At the HSE12 level, tetragonal ZrTiSn (P4/nmm, No. 129) shows a calculated bandgap of 0.00 eV.
According to r²SCAN, the orthorhombic InAuZrTe$_{3}$ (010) surface (Cmcm, No. 63) (t$_{film}$ = 7.5 Å) has a calculated bandgap of 0.00 eV.
At the HSEsol level, the perite PbBiO$_{2}$Cl (110) surface (t$_{film}$ = 5.1 Å) shows a calculated bandgap of 3.86 eV. As measured, PbBiO2Cl (Cmcm) has an optical gap of 2.45 eV (at an unstated temperature, by diffuse reflectance, on a powder).
According to MS-B86bl, the tetragonal LaAg$_{4}$Al$_{2}$ (100) surface (I4/mmm, No. 139) (t$_{film}$ = 10.4 Å) has a calculated bandgap of 0.00 eV.
According to HSE06+D3(BJ), HfW2O8 (C2/m) has a calculated bandgap of 5.10 eV.
At the PBEsol level, the orthorhombic YGe (100) surface (Pnma, No. 62) (t$_{film}$ = 11.8 Å) shows a calculated bandgap of 0.00 eV. As measured, bulk YGe (Cmcm) has a band gap of 0 eV (metallic, no gap).
At the HISS+SOC level, the tetragonal TaGeSb (100) surface (P4/nmm, No. 129) (t$_{film}$ = 11.1 Å) shows a calculated bandgap of 0.00 eV.
At the HSE06 level, a (110) film of Sr2MgZn (about 14 Å thick (on the ordered crystal's own axes), with Hg for the outermost Zn) shows a calculated bandgap of 0.00 eV.
At the HSEsol level, the tetragonal CaPdAgSi$_{2}$ (100) surface (I$\bar{4}$m2, No. 119) (t$_{film}$ = 10.5 Å) shows a calculated bandgap of 0.00 eV.
At the HSE06 level, a (010) slab of Ru$_{3}$Ga$_{2}$Al (t$_{film}$ ≈ 13 Å, surface ∥ parent {110}_cubic, outermost Ga → Ge) shows a calculated bandgap of 0.00 eV.
According to r²SCAN, the orthorhombic Nb$_{6}$Mo$_{5}$Co (001) surface (Immm, No. 71) (t$_{film}$ = 13.5 Å) has a calculated bandgap of 0.00 eV.
At the HSE06 level, Hf2ZrO (Pnna) shows a calculated bandgap of 0.00 eV.
At the HSE06 level, orthorhombic MnFeZnAl (Pmmm, No. 47) shows a calculated bandgap of 0.00 eV.
At the r2SCAN+SOC level, orthorhombic Au$_{3}$CuIn (Pmmn, No. 59) shows a calculated bandgap of 0.00 eV.
At the r2SCAN+SOC level, hexagonal Ti$_{4}$BiN$_{2}$S (P$\bar{6}$m2, No. 187) shows a calculated bandgap of 0.00 eV.
According to PBEsol, the hexagonal Sr$_{6}$AlSb$_{2}$ (10$\bar{1}$0) surface (P$\bar{6}$2m, No. 189) (t$_{film}$ = 14.9 Å) has a calculated bandgap of 0.00 eV.